SevenNet-l3i5 (machine-learned potential) predicts that tetragonal Pb₄CoCuAg₂N₂ (#139) has an atomic volume of 21.0 A^3/atom.

PET-MAD-S 1.6 (machine-learned potential) gives hexagonal TiIrP (#189) an atomic volume of 14.0 A^3/atom.

GGA-PBEsol gives tetragonal Li₂CdSiSe₄ (#82) an atomic volume of 23.8 A^3/atom.

GFN1-xTB (tight binding) predicts that 27R-silicon carbide (#160) (uniaxial strain ε = +2% along [0001]) has an atomic volume of 11.4 A^3/atom. Measurements on unstrained SiC (27-layer polytype, R3m) find a volume of 10.34 Å³/atom (diffraction).